| Formula | Symmetry | System | expt. | Theory | Remark | Highest optical phonon frequency at Γ [cm^-1] |
|---|---|---|---|---|---|---|
| tetragonal Li2PbGeS4 | I-42m, #121 | uniaxial strain ∥ [001]: -1.2% | - | r2SCAN | without LO-TO splitting | 391 |
| rock salt zinc telluride | - | - | ZnTe (zinc blende, F-43m): highest zone-centre phonon 177 cm⁻¹ (single crystal, 300 K, off-resonance Raman) | AM05 | without LO-TO splitting | 97 |
| hexagonal MgSn5 | P-62m, #189 | - | - | r2SCAN | without LO-TO splitting | 152 |
| WC-type molybdenum mononitride | P-6m2, #187 | shear strain of +3.6% between the [11-20] and [0001] directions | - | LDA | without LO-TO splitting | 570 |
| rhombohedral RbOsF6 | R-3m, #166 | - | - | r2SCAN | without LO-TO splitting | 680 |
| rhombohedral ScIn3GaN5 | R3m, #160 | biaxial ε∥ = -0.75%, (0001) plane | - | r2SCAN | without LO-TO splitting | 694 |
| cubic Fe3GaN | Pm-3m, #221 | - | - | r2SCAN | doubtful: two programs disagree under PBEsol; without LO-TO splitting | 581 |
| L11 PtCu | - | at 3 gigapascals | - | PBEsol | without LO-TO splitting | 253 |
| PdSe2Cl6 | P-1 | at 4 GPa | - | r²SCAN+D3(BJ) | without LO-TO splitting | 410 |
| VN | I41md | - | - | optPBE-vdW | without LO-TO splitting | 662 |
| GaBrI2 | P-1 | - | - | SevenNet-0+D3(BJ) (machine-learned potential) | without LO-TO splitting | 285 |
| Nb | Fd-3m | - | - | PET-OMAD-S (machine-learned potential) | without LO-TO splitting | 308 |
| NOCl | P21/c | - | - | rVV10 | without LO-TO splitting | 1916 |
| tetragonal Ca3W2N6 | I4/mmm, #139 | biaxial ε∥ = -3.6%, (001) plane | - | PBEsol | without LO-TO splitting | 894 |
| tetradymite (Bi2Te2S) | - | - | - | rVV10 | without LO-TO splitting | 183 |
| cubic Hf3TiO8 | P-43m, #215 | - | - | r2SCAN | without LO-TO splitting | 749 |